## ZrTaCN in P4/mmm, +0.8% axial strain in the [001] direction
DFT-r2SCAN results
average volume per atom: 12 Å3/atom

## ordered TiMoS1.5Se2.5 in P3m1, fixed W2Mo2S3Se5 cell
DFT-PBEsol results
calculated VBM–CBM gap: 0.0 eV

## ordered GaAs0.8Sb0.2 in R3m, -3% (10-10) biaxial strain, out-of-plane dimension fixed
MACE-MPA-0 (machine-learned potential) results
E_strained − E_unstrained: 21.39 meV atom⁻¹
average in-plane stress (σ_xx + σ_yy)/2 (tensile > 0): -4.995 GPa

## IrAgRuAl9 in P4mm
DFT-PBEsol results
average DOS within approximately ±0.4 eV of the Fermi level: 0.402 states/eV per atom

## WTiO4 in Cmmm, (010) in-plane biaxial strain of +1%
DFT-PBE results
distance from O to its farthest first-shell neighbor: 2.031 Å
ε_⊥ (normal to the (010) plane): -0.429 %

## K2PdO2 in Immm
DFT-PBEsol results
calculated density: 4.261 g/cc
mean nearest-neighbor separation: 2.259 Å
length of lattice vector a: 3.154 Å
cell length b: 5.263 Å
unit-cell edge length c: 10.17 Å
⟨d⟩ from the K site to its 2 NNs: 2.571 Å
expt.: density 4.44 g/cm³ (X-ray density, X-ray diffraction), a = 8.523, b = 6.089, c = 3.119 Å (X-ray diffraction, on the paper's own axes)

## Pb2FeNbO6 in Fm-3m, ferromagnetic (111) planes stacked antiferromagnetically
DFT-PBE results
calculated VBM–CBM gap: 1.0 eV
expt.: PbFe0.5Nb0.5O3 (perovskite, Cm): band gap 2.55 eV (powder, UV-Vis spectroscopy)

## Ba2RuVO6 in P4/mmm, +2% uniaxial strain along [110], other dimensions held
DFT-PBE results
remark: doubtful
electron spin polarization in an energy window around E_F: -7.20 %

## La3ScGe3 in P-6m2, under 3 GPa pressure
DFT (LDA) results
average volume per atom: 26 Å3/atom

## Ti4Fe2O in C2/m, (001) in-plane biaxial strain of +1%
DFT-PBE results
remark: doubtful
average DOS within approximately ±0.2 eV of the Fermi level: 0.948 states/eV per atom
E_strained − E_unstrained: 1.850 meV atom⁻¹
average in-plane stress (σ_xx + σ_yy)/2 (tensile > 0): 2.206 GPa

## ordered Mg0.5Zn0.5O in R3m, under 6 GPa pressure
PET-OMat-S (machine-learned potential) results
average volume per atom: 12 Å3/atom

## LiTaO3 in Cmcm, -3% biaxial strain in the (100) plane
PET-OMAD-S (machine-learned potential) results
E_strained − E_unstrained: 16.10 meV atom⁻¹
average in-plane stress (σ_xx + σ_yy)/2 (tensile > 0): -6.684 GPa

## Li3Cd in Fm-3m
vdW-DF2 results
min. optical phonon freq. at Γ (imag. as negative): 174.2 cm-1

## antifluorite Li2S in Fm-3m, +2% biaxial strain in the (001) plane
AM05 results
remark: without LO-TO splitting
top zone-centre optical mode: 379 cm-1
expt.: unstrained Li2S (Fm-3m): highest zone-centre phonon 373 cm⁻¹ (powder, Raman spectroscopy)

## Ti4Cr3N7 in C2/m
DFT-PBEsol results
average volume per atom: 9 Å3/atom

## Fe4Ni in C2/m, -1.5% biaxial strain in the (100) plane
DFT-PBE results
average volume per atom: 11 Å3/atom